1. Sc2PtLi [Fm-3m]: GGA-PBE volume per atom 18.0 Å³ per atom
2. Ba2ZrNbO6 [P4/mmm]: r²SCAN volume per atom 14.3 Å³ per atom
3. ordered AlTe0.5Se0.25S0.25 [P3m1]: PET-OMat-S+D3(BJ) (machine-learned potential) volume per atom 26.5 Å³ per atom
4. Ba3Zr2TiO9 [P4/mmm], +1% [110] uniaxial strain: r²SCAN volume per atom 14.3 Å³ per atom
5. IrRu7Ge2Si6 [Pm]: r²SCAN volume per atom 13.8 Å³ per atom
6. GeS [F-43m]: rev-vdW-DF2 volume per atom 27.8 Å³ per atom; vs observed: GeS (Pnma): volume = 20.54 Å³/atom (diffraction)
7. Pt4GeSi3 [Pm], +0.8% uniaxial strain along [010]: GGA-PBE volume per atom 15.8 Å³ per atom
8. BaSrF4 [R-3m]: SevenNet-0+D3(BJ) (machine-learned potential) volume per atom 18.5 Å³ per atom
9. TiMoSe4 [Imma]: PBE+rVV10L volume per atom 20.8 Å³ per atom
10. Al6N5P [P3m1]: GGA-PBEsol volume per atom 11.7 Å³ per atom
11. VNbO4 [Cmmm], +1.2% [100] uniaxial strain: GGA-PBEsol volume per atom 10.8 Å³ per atom
12. CaLiAs [P-62m]: PET-OMAD-S (machine-learned potential) volume per atom 20.3 Å³ per atom